Sc8Si3Te4Se (R-3m), point defect Si_i (q = 0), periodic cell with 32 atoms | HSE06 | density of states within about 0.4 eV of the Fermi level 0.323 states/eV per atom
Ti-Rh compound TiRh (Cmcm) | PBEsol | volume 14.8 Å³/atom; vs lab value: TiRh (P4/mmm): volume = 14.60 Å³/atom (diffraction)
ordered Au2Sn0.5Ge0.5Sb (Imma) | LDA | density of states within about 0.4 eV of the Fermi level 0.421 states/eV per atom
Ge3O4, slab cut parallel to the (010) plane, thickness of about 12 Å, with substitution of the outermost O by S | vdW-DF-C09 | electron affinity 3.98 eV